First-principles data

AlCrTi4C2 [P-6m2] was studied in DFT (r2SCAN), where its a equals 3.027 Å and its length of lattice vector c equals 13.78 Å.
Within DFT (r2SCAN), a Sn-on-Bi substitution in Bi2ZnBa2 [C2/c] (1 out of 12) is found to have an a of 10.22 Å, a b-axis length of 14.48 Å, a length of lattice vector c of 7.140 Å, a mean distance between the dopant and its 2 nearest neighbours of 2.736 Å and a ΔV_atom/V_atom of -0.299 %.
Within DFT (r2SCAN), a Pb-on-Hg substitution in beta-HgS (doped with 12.5% lead) is found to have an a of 6.008 Å, a mean distance between the dopant and its 4 nearest neighbours of 2.777 Å and a ΔV_atom/V_atom of 4.096 %.
A (11-20) film of Sc2Ag2C (about 10 Å thick (on the ordered crystal's own axes)) was studied in DFT (PBEsol), where its a equals 5.617 Å, its b-axis length equals 9.377 Å, its mean nearest-neighbour distance equals 2.383 Å and its vertical distance between the top and bottom atoms equals 8.161 Å.
Sn2In2CuAgS8 [Imm2] was studied in DFT (PBEsol), where its a equals 7.485 Å, its b-axis length equals 7.513 Å and its length of lattice vector c equals 10.59 Å.
CuClI [C2/m] was studied in r2SCAN+D3(BJ), where its a equals 12.52 Å, its b-axis length equals 3.474 Å, its length of lattice vector c equals 7.149 Å, its crystal density equals 4.831 g/cm³, its mean nearest-neighbour distance equals 2.398 Å and its angle β between the conventional lattice vectors a and c equals 92.82 °.
Ni3CrS4 [P-43m] was studied in DFT (r2SCAN), where its a equals 5.176 Å.
An As-on-P substitution in RbPS3 [Immm] (1 out of 8) was studied in DFT (r2SCAN), where its a equals 7.042 Å, its b-axis length equals 8.636 Å, its length of lattice vector c equals 9.375 Å, its mean distance between the dopant and its 4 nearest neighbours equals 2.183 Å and its ΔV_atom/V_atom equals 0.625 %.
Within DFT (r2SCAN), MgPb2SSe2 [Imm2] is found to have an a of 4.091 Å, a b-axis length of 5.957 Å, a length of lattice vector c of 12.61 Å, a crystal density of 6.794 g/cm³, a mean nearest-neighbour distance of 2.834 Å and a shortest nearest-neighbor distance of 2.651 Å.
Within rVV10, a Sn-on-Fe substitution (site 1 of 2) in FeCl3 [P1] (1 out of 8) is found to have an a of 3.779 Å, a b-axis length of 6.893 Å, a length of lattice vector c of 9.066 Å, a mean distance between the dopant and its 4 nearest neighbours of 2.465 Å and a ΔV_atom/V_atom of 1.721 %.
Within DFT (r2SCAN), a Rb-on-Cs substitution in MoCs2Cl4Br2 [I4/mmm] (1 out of 8) is found to have an a of 7.403 Å, a length of lattice vector c of 10.71 Å, a mean distance between the dopant and its 12 nearest neighbours of 3.697 Å and a ΔV_atom/V_atom of -0.940 %.
Sn substituting for In (next to 1 As and 3 Sb) in In3AlAs2Sb2 [R3m] (1 in 12) was studied in DFT (r2SCAN), where its a equals 4.416 Å, its length of lattice vector c equals 43.45 Å, its mean distance between the dopant and its 4 nearest neighbours equals 2.770 Å and its ΔV_atom/V_atom equals 0.843 %.
Within r2SCAN+D3(BJ), VP2S6 [R3] is found to have an a of 5.892 Å, a length of lattice vector c of 18.80 Å, a crystal density of 2.690 g/cm³, a mean nearest-neighbour distance of 2.072 Å and an average spacing between neighboring layers of 6.266 Å.
Within DFT (r2SCAN), a Li-on-Cd substitution in double perovskite WCdBa2O6 (1 out of 4) is found to have an a of 8.325 Å, a mean distance between the dopant and its 6 nearest neighbours of 2.242 Å and a ΔV_atom/V_atom of -1.354 %.
Within r2SCAN+rVV10, a Cl-on-Se substitution (site 1 of 3) in W3TaS2Se6 [Pmm2] (1 out of 12) is found to have an a of 3.295 Å, a b-axis length of 12.62 Å, a length of lattice vector c of 5.711 Å, a mean distance between the dopant and its 3 nearest neighbours of 2.477 Å and a ΔV_atom/V_atom of -2.612 %.
F substituting for N in Ti4N [Cmmm] (1 in 6) was studied in DFT (r2SCAN), where its a equals 6.947 Å, its b-axis length equals 6.968 Å, its length of lattice vector c equals 3.021 Å, its mean distance between the dopant and its 6 nearest neighbours equals 2.176 Å and its ΔV_atom/V_atom equals 0.317 %.
A Ni-on-Ir substitution in InRhIrZr [I-4m2] (1 out of 8) was studied in DFT (r2SCAN), where its a equals 4.342 Å, its length of lattice vector c equals 7.176 Å, its mean distance between the dopant and its 12 nearest neighbours equals 2.885 Å and its ΔV_atom/V_atom equals -0.461 %.
Within DFT (r2SCAN), Ge substituting for As (site 1 of 5) in InAl3As4 [P-4m2] (6.25% Ge) is found to have an a of 4.062 Å, a length of lattice vector c of 23.47 Å, a mean distance between the dopant and its 4 nearest neighbours of 2.605 Å and a ΔV_atom/V_atom of 0.073 %.
Within DFT (r2SCAN), MgRb2CsBr5 [Immm] is found to have an a of 5.282 Å, a b-axis length of 7.940 Å and a length of lattice vector c of 16.02 Å.
A Si-on-Nb substitution (next to 5 Au and 9 Nb) in Au2Nb3 [I4/mmm] (doped with 16.7% silicon) was studied in DFT (r2SCAN), where its a equals 3.358 Å, its length of lattice vector c equals 15.48 Å, its mean distance between the dopant and its 14 nearest neighbours equals 3.030 Å and its ΔV_atom/V_atom equals -1.363 %.
Within DFT (r2SCAN), Sb substituting for Pb (site 2 of 4) in Pb4SnSe4Te [Cm] (1 in 12) is found to have an a of 7.543 Å, a b-axis length of 4.387 Å, a length of lattice vector c of 18.32 Å, a mean distance between the dopant and its 6 nearest neighbours of 2.976 Å and a ΔV_atom/V_atom of -0.149 %.
TiCr2Te6 [C2/m] was studied in rVV10, where its a equals 14.34 Å, its b-axis length equals 3.859 Å, its length of lattice vector c equals 9.219 Å, its crystal density equals 6.238 g/cm³, its mean nearest-neighbour distance equals 2.734 Å and its angle β between the conventional lattice vectors a and c equals 106.8 °.
Within DFT (r2SCAN), Ag3K3Sb2 [R-3m] is found to have an a of 6.150 Å and a length of lattice vector c of 22.79 Å.
GaCo2Y2 [C2/c] was studied in DFT (r2SCAN), where its a equals 9.278 Å, its b-axis length equals 5.375 Å, its length of lattice vector c equals 7.596 Å, its crystal density equals 6.614 g/cm³, its mean nearest-neighbour distance equals 2.560 Å and its angle β between the conventional lattice vectors a and c equals 104.4 °.
Within DFT (r2SCAN), Ni5Ta2 [C2/c] is found to have an a of 8.096 Å, a b-axis length of 10.94 Å and a length of lattice vector c of 5.015 Å.
A Sb-on-Si substitution in Al2CaSiO6 [Cc] (1 out of 4) was studied in DFT (r2SCAN), where its a equals 9.842 Å, its b-axis length equals 8.656 Å, its length of lattice vector c equals 5.293 Å, its mean distance between the dopant and its 4 nearest neighbours equals 1.965 Å and its ΔV_atom/V_atom equals 3.337 %.
Within DFT (PBEsol), a Si-on-Ge substitution in PuGe3 [Pm-3m] (doped with 4.17% silicon) (remark: not the ground state) is found to have an a of 4.174 Å, a mean distance between the dopant and its 12 nearest neighbours of 2.930 Å and a ΔV_atom/V_atom of -0.677 %.
Pt substituting for Cd in CdAs2 [I4122] (1 in 8) was studied in DFT (r2SCAN), where its a equals 7.988 Å, its length of lattice vector c equals 4.690 Å, its mean distance between the dopant and its 4 nearest neighbours equals 2.478 Å and its ΔV_atom/V_atom equals -1.919 %.
VLuO3 perovskite was studied in hybrid DFT (HSE06), where its a equals 5.618 Å, its b-axis length equals 7.486 Å, its length of lattice vector c equals 5.200 Å, its crystal density equals 8.319 g/cm³, its mean nearest-neighbour distance equals 2.016 Å and its shortest nearest-neighbor distance equals 1.966 Å. In the lab, it shows a = 5.561 Å (quoted experimental value, on the paper's own axes).
AlZn7 [P-6m2] was studied in DFT (r2SCAN) (remark: doubtful: the k-mesh, or the interpolation on it, may be too coarse), where its a equals 5.256 Å and its length of lattice vector c equals 4.896 Å.
Mg substituting for Ca in CaZn [P63/mmc] (25% Mg) was studied in DFT (r2SCAN), where its a equals 4.365 Å, its length of lattice vector c equals 12.62 Å, its mean distance between the dopant and its 6 nearest neighbours equals 2.793 Å and its ΔV_atom/V_atom equals -9.397 %.
Y3Sc2AlN6 [P1] was studied in DFT (r2SCAN), where its a equals 6.526 Å, its b-axis length equals 6.511 Å and its length of lattice vector c equals 7.504 Å.